ordered In0.5Al0.5P [Aem2]
functional: r2SCAN
calculated widest gap near the Fermi level: 1.857 eV
calculated gap between filled and empty levels: 1.857 eV
experiment: In0.5Al0.5P (zincblende random alloy, F-43m): smallest direct gap = 2.6 eV (film, low-temperature optical absorption)

ScTe3, neutral point defect Va_Sc in a sheet, 32-atom supercell, Sc-rich conditions
functional: HSE06
remark: doubtful: it includes the strain energy of another functional's geometry
formation energy: 5.1 eV

La3Pt3Ge [P-1], point defect Sb_Ge, 1 out of 4
functional: PBEsol
density of states within about 0.4 eV of the Fermi level: 0.722 states/eV per atom

fcc Ni, point defect Cr_Ni, 1 out of 27
functional: r²SCAN+rVV10
substitution energy: 0.3 eV